formula & symmetry & functional & volume per atom [Å^3/atom] & experiment \\
\hline
NaAlGe3O8 & Cm & r²SCAN & 10.2 & - \\
Ni3Sb2Se2 & No. 164 & r²SCAN & 18.3 & - \\
SrRhGa & No. 198 & r2SCAN+rVV10 & 23.9 & - \\
NaHf3Pd5 & No. 107 & r2SCAN+rVV10 & 18.3 & - \\
Ba2Pd3Ge & R-3m & r²SCAN & 22.1 & - \\
CdGaI3 & No. 148 & r2SCAN+rVV10 & 36.5 & - \\
Re5Si3 & No. 140 & r²SCAN & 13.5 & - \\
CaPtGe3 & No. 107 & r²SCAN & 19.8 & - \\
pyrochlore Lu2Ge2O7 & Fd-3m & r²SCAN & 10.7 & Lu2Ge2O7 (P41212): volume 12.43 Å³/atom (diffraction) \\
Y2PdAg & No. 225 & r²SCAN & 22.6 & - \\
La2O2(SO4) & No. 15 & r²SCAN & 13.8 & - \\
La2Co & No. 140 & r²SCAN & 28.0 & - \\
ThGa2 & No. 129 & GGA-PBE & 22.7 & ThGa2 (I41/amd): volume 21.95 Å³/atom (diffraction) \\
ErNiBi2 & P4/nmm & r²SCAN & 23.6 & - \\
CaThSc2Si2 & No. 129 & r²SCAN & 24.2 & - \\
NpPt & No. 63 & r²SCAN & 23.3 & - \\
SmPdP & No. 194 & r²SCAN & 19.6 & - \\
Pb2CdF6 & Immm & r²SCAN & 15.8 & - \\
MgSb2As2 & No. 92 & r²SCAN & 27.2 & - \\
L12 TiPd3 & Pm-3m & r²SCAN & 14.8 & volume 13.94 Å³/atom (diffraction) \\
NiThN2 & No. 63 & r²SCAN & 13.6 & - \\
BiB3O6 & P3c1 & r²SCAN & 16.9 & BiB3O6 (C2): volume 11.13 Å³/atom (diffraction) \\
MgTiW3N6 & No. 162 & r²SCAN & 10.3 & - \\
GaTeBr & No. 58 & r2SCAN+D4 & 31.3 & - \\
PbCuI3 & No. 186 & r2SCAN+rVV10 & 35.4 & - \\
PdAu & No. 51 & r²SCAN & 16.2 & - \\
Sr2NdNi4 & R-3m & r²SCAN & 24.1 & - \\
Ag2SeO4 & Fd-3m & r²SCAN & 13.6 & Ag2SeO4 (Fddd): volume 14.60 Å³/atom (diffraction) \\
LiCaHfPd & P4/nmm & GGA-PBEsol & 22.1 & - \\
AgZn2GaS4 & I-4 & r2SCAN+rVV10 & 20.2 & - \\
ordered Ba0.25Sr0.75Al2 & No. 25 & r²SCAN & 25.7 & - \\
Ba2Y2Cu13 & No. 166 & r²SCAN & 21.2 & - \\